GGA-PBEsol predicts that Zn substituting for Fe in Nb₂V₃Fe (R-3m) (1 in 4) has a substitutional energy of 0.89 eV.

GGA-PBEsol predicts that MnFeIr₂Co₂Ga₂ (P-4m2) has a N(E) within ~0.4 eV of E_F of 0.486 states/eV per atom, a spin polarization ratio near the Fermi energy of 28.05 % and a maximum local spin moment of 3.132 μB.

r²SCAN gives In₅SbP₂S₃ (Pmm2) a cell volume per atom of 28.4 Å³ per atom.

AM05 predicts that a neutral native O interstitial in double perovskite La₂MnNiO₆ (P2₁/c) (40-atom cell, from the pure elements) (remark: doubtful: it includes the strain energy of another functional's geometry) has a ΔE_f of 1.62 eV.

PBEsol+D3(BJ) gives BaSrAgSbO₆ (I-4) a θ_D from the mean sound velocity of 352.3 K.

rMS-RPBEl predicts that ScCoAl5 (P4/mmm) has a N(E) within ~0.4 eV of E_F of 0.333 states/eV per atom.

r²SCAN gives the (110) surface of RhPt2Al3 (P4/mmm) (6.2 Å film) an electron work function of 4.97 eV.

GGA-PBEsol gives V₂MoB₆ (P6/mmm) a N(E) within ~0.4 eV of E_F of 0.423 states/eV per atom.

vdW-DF3-opt2 predicts that a (100) slab of Cd₂HgS₂Se (Cmc2₁) (6.3 Å film) (remark: doubtful: it includes the strain energy of another functional's geometry) has a surface energy σ of 0.47 J/m^2.

r²SCAN gives Ga substituting for Si (site 1 of 2) in keatite (SiO2) (P43212) (1 in 12) a M_tot per cell of 1 μB and a maximum local spin moment of 0.147 μB.

r²SCAN predicts that P substituting for O in Ca₄IrO₆ (R-3c) (4.17% P) has a unit-cell edge length a of 9.211 Å, a lattice parameter c of 11.43 Å, an average nearest-neighbor distance at the doped site of 1.682 Å and a change in cell volume per atom of 2.139 %.

SCAN+rVV10 gives P substituting for Se in Al₂GeSe (I-42d) (1 in 10) (remark: doubtful: it includes the strain energy of another functional's geometry) a substitutional energy of 1.08 eV.

GGA-PBEsol gives Ba₂SrAg (R3m) a N(E) within ~0.4 eV of E_F of 1.240 states/eV per atom.

r2SCANh predicts that delafossite AgInO₂ (R-3m) has a computed band-gap energy of 1.50 eV. Measurements on it find a band gap of 2.05 eV (3-layer polytype, powder, diffuse reflectance).

HSE06 gives a (11-20) slab of Ti₂Co₂NiSi₄ (P-3m1) (5.7 Å film) (remark: doubtful: it includes the strain energy of another functional's geometry) a surface energy σ of 1.94 J/m^2.

GGA-PBEsol predicts that Al₂SnTe (I-42d) (remark: doubtful) has an electron band mass of 0.17 m_0.